Simulation summary

With r2SCAN+rVV10, we obtain for Cs4Cd3Te7 (Cm) a net magnetic moment μ of 0.00 Bohr magnetons per atom. With GW (G₀W₀@r2SCAN), we obtain for Co2Al4O9 (C2/m) a computed band gap E_g of 3.27 eV. With r²SCAN, we obtain for Bi2TeSe2 (R3m) a volume per atom of 32.2 Å³/atom. Measurements on Bi2TeSe2 (R-3m) find a volume of 29.43 Å³/atom (diffraction). Calculations on FeScF5 (C2/c) with r2SCAN+U yield an elastic shear modulus of 36 GPa and a modulus of elasticity of 96 GPa. Calculations on Ni8AlGe3 (Pm) with r²SCAN yield a net magnetic moment μ of 0.00 Bohr magnetons per atom. With r2SCAN+rVV10, we obtain for Hf2Co2SnTe(1 1 2) (P-4m2) (no spin) a surface energy of 2.12 J m⁻². Calculations on V3AlC2(0001) (P63/mmc) with r²SCAN yield a surface energy of 2.42 J m⁻². Calculations on ordered Mg0.5Zn0.5Sb2 (P21/c) with r2SCAN+rVV10 yield an incompressibility of 39 GPa.